| compound | symmetry | case | method | remark | result | experiment |
|---|---|---|---|---|---|---|
| InGa5P3As3 | P3m1 | same cell size and shape as InGa5P3Sb3 | DFT-PBEsol | without LO-TO splitting | highest phonon wavenumber at q = 0 (without LO–TO splitting) 316 cm⁻¹ | - |
| CaRuN | P42/mmc | - | DFT-r2SCAN | - | near-Fermi-level density of states (DOS, window half-width ≈ 0.2 eV) 0.531 states/eV per atom | - |
| MoSi2 | P4/mmm | same cell size and shape as FeSi2 | DFT-HSE06 | without LO-TO splitting | highest phonon wavenumber at q = 0 (without LO–TO splitting) 722 cm⁻¹ | unstrained MoSi2 (I4/mmm): highest zone-centre phonon 440 cm⁻¹ (Raman scattering) |
| ordered Mg0.75Cd0.25Se0.5Te0.5 | R3m | - | DFT-r2SCAN | - | calculated bandgap energy 1.71 eV | - |
| Nb2Ta | C2/m | uniaxial strain ∥ [100]: +1% | DFT-r2SCAN | without LO-TO splitting | highest phonon wavenumber at q = 0 (without LO–TO splitting) 191 cm⁻¹ | - |
| Y2RuPdZn | Imm2 | same cell size and shape as Y2RuNiZn | PET-OMat-S (machine-learned potential) | - | lowest zone-centre optic mode frequency (negative when imaginary) 98.56 cm⁻¹ | - |
| Ti2WAl3 | P-3m1 | - | DFT-PBEsol | without LO-TO splitting | highest phonon wavenumber at q = 0 (without LO–TO splitting) 380 cm⁻¹ | - |
| Cs2K2BeAs2 | R-3m | - | DFT-PBEsol | - | conduction-band effective mass 0.27 m₀ | - |